DFT results

At the DFT (r2SCAN) level, a neutral Hf vacancy in Hf2CN in R-3m (52-atom cell, from the pure elements) (remark: doubtful: it includes the strain energy of another functional's geometry) shows an E_form of 4.77 eV.
According to DFT (r2SCAN), the (100) face of D022 niobium trialuminide in I4/mmm (t_film = 7.7 Å) has a density of electronic states g(E) within roughly 0.2 eV on either side of the Fermi level of 0.534 states/eV per atom.
According to DFT-PBEsol, LiAg in R-3m has a cell volume per atom of 15.0 A^3/atom. When LiAg (Pm-3m) is measured, the volume is 15.90 Å³/atom (diffraction).
At the DFT-PBE level, ordered In0.5Ga0.5P0.5Sb0.5 in R3m shows a ΔHf of -0.08 eV/atom.
At the DFT-PBE level, the (100) face of AlAu in P21/m (t_film = 19.1 Å) shows an electron work function of 4.26 eV.
According to PW91, Hf2CrN3 in P-3m1 has a density of electronic states g(E) within roughly 0.4 eV on either side of the Fermi level of 0.321 states/eV per atom, a spin polarisation of the electronic states near the Fermi level of -12.94 % and a maximum atom-resolved spin moment of 1.930 μB.
According to DFT-PBE, PbK2SiTe4 in C2/m has a cell volume per atom of 34.3 A^3/atom.
At the DFT (r2SCAN) level, an ultrathin sheet of BiSb3S3Te3 in Cm (1-layer-thick film) (remark: doubtful) shows an electron affinity χ of 4.55 eV.
According to CHGNet 0.3.0 (machine-learned potential), the (0001) face of hexagonal close-packed iridium (t_film = 20.0 Å) has a surface formation energy of 1.70 J m⁻².
At the DFT-PBEsol level, Ni6Ge2P in P-62m shows a lattice parameter along the a axis of 6.113 angstrom, a c-axis lattice parameter of 3.153 angstrom, a D_calc of 8.599 g/cm³, a mean NN distance of 2.280 angstrom and a shortest interatomic contact of 2.208 angstrom.
According to DFT-PBEsol, a neutral H interstitial in NiAs-type NiBi in P63/mmc (32-atom cell) has a density of electronic states g(E) within roughly 0.4 eV on either side of the Fermi level of 0.605 states/eV per atom.
According to DFT-PBE, GaSc2N3 in P-3m1 has a ΔHf of -1.25 eV/atom.
At the HSE06@PBE level, zinc-blende GaAs in F-43m shows a calculated bandgap of 1.25 eV. In the lab, it shows a band gap of 1.35 eV (cubic).
According to DFT-PBEsol, the (010) face of ordered Sn0.5Ge0.5O2 in Cmmm (t_film = 9.8 Å) has a surface formation energy of 1.20 J m⁻².
According to DFT (r2SCAN), CuPt2Co in Pmmm (remark: doubtful: it includes the strain energy of another functional's geometry) has a ΔHf of -0.17 eV/atom.
At the WC level, the (001) face of cadmium in I4/mmm (t_film = 13.0 Å) shows a density of electronic states g(E) within roughly 0.2 eV on either side of the Fermi level of 0.394 states/eV per atom.
At the PET-OMAD-S (machine-learned potential) level, GaAlIn4P4As2 in Cm shows a bulk modulus of 64 GPa.
At the r2SCAN+D3(BJ) level, Cl_Te (site 4 of 4) in ordered In0.25Ga0.75Te in P3m1 (+2% equibiaxial strain parallel to (0001), Cl doping level 6.25%) (remark: doubtful) shows a net spin magnetic moment per cell of 0.111 μB and a maximum atom-resolved spin moment of 0.011 μB.
According to DFT-PBE, Zn_In in a sheet of indium monoselenide (substitution level 1/24) (remark: doubtful: a missing or small moment may come from starting with too little spin, or none) has an electron work function of 5.35 eV.
At the rVV10 level, Ge_Si (next to 2 Hf, 3 Mo, 6 Si and 1 Ti) in ordered Hf0.5Ti0.5MoSi2 in Pmm2 (25% Ge-doped) shows a density of electronic states g(E) within roughly 0.4 eV on either side of the Fermi level of 0.628 states/eV per atom.
At the WC level, the (010) surface of TiAl2 in Cmmm (18.1 Å film) shows an electron work function of 4.29 eV.
At the DFT-PBEsol level, InGaAl2N4 in P3m1 shows a ΔHf of -0.84 eV/atom.
At the optB86b-vdW level, a neutral N vacancy (site 3 of 3) in Ti3HfCN3 in R3m (32-atom cell, from the pure elements) (remark: doubtful: it includes the strain energy of another functional's geometry) shows an E_form of 3.06 eV.
At the DFT-PBE level, F_O in PbFCl-type lanthanum oxychloride (substitution level 1/8) shows a calculated widest band gap in the vicinity of the Fermi level of 4.000 eV and a calculated occupied-unoccupied gap of 0.000 eV.